Calculated properties

According to WC, ordered Hf0.5Zr0.5Nb2CN2 in No. 12 (remark: doubtful: it includes the strain energy of another functional's geometry) has a ΔEf of -1.38 eV/atom. At the PET-OMat-S (machine-learned potential) level, monoclinic Ga2S3 in Cc shows a ΔEf of -0.67 eV/atom. Measurements on it find a formation enthalpy of -516 kJ/mol, or -1.07 eV/atom (298 K, thermochemical tables).